{"compound": "Mo₄S₆SeTe", "space_group": "Pm", "system": "Bi_S (site 5 of 6), 1/12 substitution", "method": "PBE+D3(BJ)", "remark": "doubtful: the moment doesn't fit the electron count, so bands are partly filled on this k-mesh", "total magnetic moment per cell [μ_B]": 0.688, "maximum local spin moment [μ_B]": 0.109}
{"compound": "InBi₂SbTe₆", "system": "two-dimensional crystal", "method": "HSE06@PBE", "remark": "doubtful", "E_vac − E_VBM [eV]": 5.21}
{"compound": "Sn₃SiGe₄", "space_group": "P4̄3m", "method": "GFN1-xTB (tight binding)", "atomic volume [Å³ per atom]": 26.7}
{"compound": "orthorhombic perovskite SnSrO₃", "space_group": "Pnma", "lab value": "volume = 13.07 Å³/atom (diffraction)", "method": "PBE", "atomic volume [Å³ per atom]": 13.8}
{"compound": "ZrNbN2", "space_group": "P-6m2", "method": "PBEsol", "computed electronic band gap [eV]": 0.00}
{"compound": "4H-Ge", "space_group": "P63/mmc", "lab value": "a = 3.99, c = 13.107 Å (4-layer polytype, powder X-ray diffraction refinement)", "method": "PBE", "lattice parameter along the a axis [Å]": 4.077, "lattice parameter c [Å]": 13.33}
{"compound": "GaInTeSe", "system": "two-dimensional crystal", "method": "HSE06", "computed electronic band gap [eV]": 1.92}
{"compound": "(112̄0)-oriented AlBN₂ surface", "space_group": "R3m", "system": "thickness t = 8.5 Å", "method": "HSE06@PBE", "computed electronic band gap [eV]": 3.84}
{"compound": "(112̄0)-oriented ScRbO₂ surface", "space_group": "P6₃/mmc", "system": "thickness t = 4.9 Å", "method": "r2SCAN", "remark": "doubtful: it includes the strain energy of another functional's geometry", "surface energy σ [J/m²]": 1.03}
{"compound": "ZnCdMgO₃", "space_group": "P3m1", "method": "PBE", "remark": "doubtful", "mean electronic dielectric constant ε∞": 5.365, "n∞ (orientational average)": 2.316}
{"compound": "(112̄0)-oriented CdPbSeTe surface", "space_group": "R3m", "system": "thickness t = 6.4 Å", "method": "r2SCAN", "surface energy σ [J/m²]": 0.24}
{"compound": "(001)-oriented FeSb₂ surface", "space_group": "Pnnm", "system": "thickness t = 8.3 Å", "method": "PBE", "surface energy σ [J/m²]": 0.96}
{"compound": "Bi₈K₃Rb", "space_group": "P4̄m2", "method": "PBEsol", "formation energy [eV atom⁻¹]": -0.31}
{"compound": "AlNi", "system": "slab model of the (110) surface, with a thickness of about 12 Å", "method": "PBE", "electron work function [eV]": 4.77}
{"compound": "(0001)-oriented SnGe surface", "space_group": "R3̄m", "system": "7.1 Å layer with hydrogen surface passivation", "method": "r2SCAN", "remark": "doubtful: it includes the strain energy of another functional's geometry", "surface formation energy with respect to the bulk and H₂ molecules [J/m²]": 0.440}
{"compound": "Cd₂SSe", "space_group": "P1", "system": "P_S (site 1 of 3), 1/6 substitution", "method": "SevenNet-l3i5 (machine-learned potential)", "ΔE_sub [eV]": 1.58}